Calculated properties

[r²SCAN+rVV10] GeS (R-3m), (0001) surface: ionisation energy = 4.74 eV; vs lab value: GeS (orthorhombic (GeS-type, Pnma)): ionisation energy = 5.7 eV (photoemission)
[r2SCAN] Hf2V2WO12(100) slab (Pbcn): ionisation energy = 7.90 eV